Computed values

| compound | symmetry | case | experimental value | functional | remark | result |
|---|---|---|---|---|---|---|
| TaNb3P4 | C2 | - | - | DFT (PBEsol) | - | formation energy -1.09 eV/atom |
| rhombohedral ZnSiS3 | R3c | - | - | DFT (PBE) | - | calculated band gap 0.36 eV |
| CdSn3Zn2O6 | P4mm | - | - | hybrid DFT (HSE06) | - | calculated smallest direct gap 1.721 eV |
| GeSiO4 | F-43m | - | - | DFT (r2SCAN) | doubtful: it includes the strain energy of another functional's geometry | formation energy -2.31 eV/atom |
| monoclinic TiV2NbO8 | Pm | +1% biaxial strain in the (010) plane | - | DFT (PBE) | - | density of states within about 0.4 eV of the Fermi level 0.326 states/eV per atom; spin polarisation near the Fermi level 87.05 %; largest spin moment on one atom 1.483 μB |
| tetragonal SnSiO4 | I4_1md | -1.2% biaxial strain in the (001) plane | - | DFT (PBEsol) | - | hole mass (harmonic mean over directions) 1.321 m_e; energy relative to the unstrained cell 3.503 meV/atom; mean in-plane stress, positive in tension -4.335 GPa |
| rhombohedral TaWMoN3 | R3 | +1.5% biaxial strain in the (0001) plane | - | DFT (PBEsol) | - | volume 10.4 Å³/atom |
| SnPtS3Se | - | sheet, +6% uniaxial strain along a shortest lattice vector, other dimensions held | - | GLLB-SC | - | calculated smallest direct gap 2.316 eV |
| rhombohedral Sn2Si2CGe3 | R3m | at 2 GPa | - | DFT (r2SCAN) | - | lattice constant a 3.908 Å; lattice constant c 38.97 Å; density 5.060 g/cm³; mean distance to the nearest neighbour 2.353 Å; shortest distance from Sn to its first shell of neighbours 2.190 Å; longest distance from Sn to its first shell of neighbours 2.569 Å |
| Cs5Cd2As3 | I4/mmm | - | - | PET-OMat-S (machine-learned potential) | - | bulk modulus 18 GPa |
| Be3Mn | Pm-3m | - | - | DFT (PBEsol) | - | magnetic moment 0.23 μB/atom |
| orthorhombic KLaTi2O6 | Pmm2 | +1.2% uniaxial strain along [001] | - | DFT (PBE) | - | volume 12.4 Å³/atom |
| hexagonal NbN | P6_3/mmc | on the lattice of HfN | - | DFT (PBEsol) | - | lowest optical phonon at the zone centre (negative if imaginary) 113.7 cm⁻¹ |
| orthorhombic W3Ag | Cmmm | - | - | DFT (PBEsol) | - | formation energy 0.32 eV/atom |
| trigonal Fe2NCl | P3m1 | - | - | PET-OMat-S (machine-learned potential) | - | formation energy -0.18 eV/atom |
| orthorhombic Cd2ZnS2Se | Imm2 | - | - | DFT (PBE) | doubtful: it includes the strain energy of another functional's geometry | formation energy -0.68 eV/atom |
| Ta2O5 | I4/mmm | - | Ta2O5 (Pmmm): volume 12.73 Å³/atom (diffraction) | DFT (PBEsol) | - | volume 18.5 Å³/atom |
| 2H-AgInO2 | P63/mmc | -1% biaxial strain in the (0001) plane | - | DFT (r2SCAN) | doubtful: the differences between the cells may be largely numerical noise or rounding | electron effective mass 0.30 m_e |
| orthorhombic HfGeO4 | Cmmm | - | HfGeO4 (I41/a): volume 10.34 Å³/atom (diffraction) | r²SCAN+D3(BJ) | - | volume 10.9 Å³/atom |
| SnSi3O8 | C2/m | - | - | DFT (PBEsol) | - | lattice constant a 8.576 Å; lattice constant b 5.681 Å; lattice constant c 4.359 Å; density 5.177 g/cm³; mean distance to the nearest neighbour 1.808 Å; β of the conventional cell 91.63 ° |
| CaF2-type CoSi2 | - | -2% biaxial strain in the (001) plane | - | GFN1-xTB (tight binding) | - | energy relative to the unstrained cell 4.340 meV/atom; mean in-plane stress, positive in tension -2.722 GPa |
| trigonal MnFe2Ni9 | P-3m1 | +3% biaxial strain in the (0001) plane | - | MEAM (force field) | - | volume 11.7 Å³/atom |
| cubic W | Im-3m | -4.5% biaxial strain in the (001) plane | - | DFT (PBE) | - | density of states within about 0.2 eV of the Fermi level 0.514 states/eV per atom; mean Fermi velocity 8.135 10⁵ m/s; energy relative to the unstrained cell 123.6 meV/atom; mean in-plane stress, positive in tension -27.57 GPa |
| tetragonal HfO2 | - | -1.5% biaxial strain in the (110) plane | - | PET-OMat-S (machine-learned potential) | - | energy relative to the unstrained cell 6.303 meV/atom; mean in-plane stress, positive in tension -6.276 GPa |
| PbBrI | - | sheet | - | DFT (r2SCAN) | doubtful | electron affinity 3.64 eV |
| MgIn2Se4 | - | sheet | - | DFT (PBEsol) | - | mean in-plane Young's modulus of the sheet 67.90 N/m |
| ZrTi2 | P6/mmm | - | - | DFT (r2SCAN) | - | calculated band gap 0.00 eV |
| InS | - | sheet, -2.4% uniaxial strain along a shortest lattice vector | - | hybrid DFT (HSE06) | - | ionization potential 6.96 eV |
| CuCo2BiO4 | C2/m | at 5 GPa | - | DFT (PBEsol) | - | longest distance from Cu to its first shell of neighbours 2.134 Å; change in volume -2.792 % |
| KLaZr2O6 | Amm2 | - | - | DFT (PBEsol) | - | density 5.409 g/cm³; mean distance to the nearest neighbour 2.178 Å; lattice constant a 8.301 Å; lattice constant b 5.787 Å; lattice constant c 5.834 Å; mean distance from the Zr site to its 6 nearest neighbours 2.078 Å |
| Bi-I | - | - | - | SevenNet-l3i5 (machine-learned potential) | - | lowest optical phonon at the zone centre (negative if imaginary) 65.48 cm⁻¹ |
| 2H-SnS2 | P-3m1 | +1.5% shear strain between [11-20] and [0001] | unstrained SnS2 (P-3m1): highest zone-centre phonon 339 cm⁻¹ (single crystal, room-temperature far-infrared reflectivity) | PBE+D3(BJ) | without LO-TO splitting | highest zone-center phonon 333 cm-1 |